{"compound": "monoclinic B₁₀H₄K₄O₁₉", "space_group": "C2/c, No. 15", "method": "r²SCAN", "atomic volume [A^3/atom]": 11.0, "observed": "volume = 11.06 Å³/atom (293 K, diffraction)"}
{"compound": "tetragonal Al₂InRh₃", "space_group": "P4/mmm, No. 123", "method": "r²SCAN", "atomic volume [A^3/atom]": 14.3}
{"compound": "trigonal BiNiO₆Pu", "space_group": "P3̄1c, No. 163", "method": "r2SCAN+U", "heat of formation [eV atom⁻¹]": -1.88}
{"compound": "orthorhombic BiCs₂Na", "space_group": "Cmcm, No. 63", "method": "r2SCAN+rVV10", "effective mass of holes in the c direction [m0]": 2.5, "a-axis hole mass mh,a [m0]": 2.6, "hole effective mass along b [m0]": 4.3}
{"compound": "tetragonal LaNiPRhSb", "space_group": "P4/nmm, No. 129", "method": "r²SCAN", "atomic volume [A^3/atom]": 18.4}
{"compound": "monoclinic AsSSb₂Y₄", "space_group": "P2/m, No. 10", "method": "r2SCAN+rVV10", "band center ε_4s − EF of occupied As states [eV]": -11.30, "As 4p orbital occupancy per atom": 4.0, "band center ε_4p − EF of occupied As states [eV]": -3.19, "S 3p orbital occupancy per atom": 4.7, "band center ε_3p − EF of occupied S states [eV]": -5.07}
{"compound": "tetragonal AlCaSiZn₂", "space_group": "I4̄m2, No. 119", "method": "r²SCAN", "colour parameter L*": 80, "CIE a*": -4, "CIELAB yellow-blue coordinate b*": -2, "C* (CIELAB color)": 4}
{"compound": "K2Mg(CO3)2·4H2O", "space_group": "P21/c", "method": "r2SCAN+rVV10", "bulk-to-shear modulus ratio": 3.07, "longitudinal wave velocity [km s⁻¹]": 4.75, "S-wave velocity VS [km s⁻¹]": 2.26, "vm [km s⁻¹]": 2.54, "Debye temperature [K]": 352, "theoretical minimum κL [W/m·K]": 1.1}